[r2SCAN] half-Heusler MnPdSb: volume = 19.9 Å3/atom [measured: volume 20.16 Å³/atom (diffraction)]
[r2SCAN+rVV10] In2BiTe [R-3m]: volume = 29.8 Å3/atom
[HSE06] InO4V-III: volume = 13.6 Å3/atom [measured: volume 13.53 Å³/atom (diffraction)]
[r2SCAN+U+rVV10] GeO6Ti2 [P-31m]: volume = 9.7 Å3/atom
[r2SCAN] La2C2Te [C2/c]: volume = 24.0 Å3/atom
[HSEsol] YIn15Te8Se16 [Cm]: volume = 34.5 Å3/atom
[r2SCAN] Mn5Fe [Cmmm]: volume = 13.5 Å3/atom
[r2SCANh] Ca16Ge15O48Sb [P-1]: volume = 10.5 Å3/atom
[r2SCAN+rVV10] HfZrOs2 [Fm-3m]: volume = 17.1 Å3/atom
[HSE06] Ga6O14Sr5 [P21/c]: volume = 14.6 Å3/atom
[r2SCAN] BaCs2O7P2 [R-3m], no spin: volume = 20.0 Å3/atom [measured: BaCs2O7P2 (P21/c): volume 18.54 Å³/atom (296 K, diffraction)]
[r2SCAN] BaLa2Ru [Pmmn]: volume = 38.8 Å3/atom
[r2SCAN] In16N16O [P1], no spin: volume = 15.4 Å3/atom
[r2SCAN] CuGa6Pd2 [P-3m1]: volume = 16.8 Å3/atom
[revTPSS] MnTh6Tl2 [P-62m]: volume = 27.8 Å3/atom
[r2SCAN] Ag3F8 [P21/c]: volume = 13.6 Å3/atom [measured: volume 13.71 Å³/atom (diffraction)]
[r2SCAN] Mn3RuTa2 [P63/mmc]: volume = 14.3 Å3/atom
[r2SCAN] CoGa2Ni [P4/mmm]: volume = 11.8 Å3/atom
[r2SCAN] RuSbZr [F-43m]: volume = 21.0 Å3/atom
[HSE06] 2H-AgAlO2: volume = 11.0 Å3/atom [measured: volume 11.09 Å³/atom (diffraction)]
[r2SCAN+U] 6H-Ba3CoO9Sb2: volume = 14.4 Å3/atom [measured: volume 14.29 Å³/atom (diffraction)]
[r2SCAN] Cu6SiZn3 [P21/m]: volume = 12.2 Å3/atom
[r2SCAN] C2GaZr4 [P63/mmc]: volume = 17.1 Å3/atom
[HSE06] Mg3O8Ta2 [I41/a]: volume = 11.4 Å3/atom
[r2SCAN+rVV10] Cu11Th3 [Immm]: volume = 16.1 Å3/atom
[r2SCAN+rVV10] O4TiV2 [Fd-3m]: volume = 10.8 Å3/atom
[HSEsol] ClCu8Ge4Mg4Te15 [Cm]: volume = 27.7 Å3/atom
[r2SCAN] Li3S4Sb [Pmn21]: volume = 22.0 Å3/atom
[r2SCAN] AsCoS [P213]: volume = 14.3 Å3/atom [measured: AsCoS (Pca21): volume 14.49 Å³/atom (diffraction)]
[r2SCAN+U] Ca3HgFe12Ti16O48 [R3]: volume = 10.5 Å3/atom
[HSEsol] Cs16Ag8Sc7SbBr48 [Fm-3m]: volume = 32.5 Å3/atom
[r2SCAN] LiSc2Te3 [Immm]: volume = 25.6 Å3/atom